Crystal  Symmetry  System  experiment  Functional  Result
1T'-TaTe2  No. 12  -  a = 14.76, b = 3.63, c = 9.32 Å (X-ray diffraction at room temperature, on the paper's own axes)  PBE+D3(BJ)  a-axis lattice constant 14.49 Å; unit-cell parameter b 3.605 Å; c-axis length 9.250 Å
Pt2SeSTe2  -  sheet  -  DFT-r2SCAN  a-axis lattice constant 3.809 Å; mean nearest-neighbor separation 2.540 Å; geometric thickness (center to center of the outermost atoms) 2.783 Å; average distance d_avg from Se to the 3 nearest atoms 2.581 Å; average distance d_avg from S to the 3 nearest atoms 2.482 Å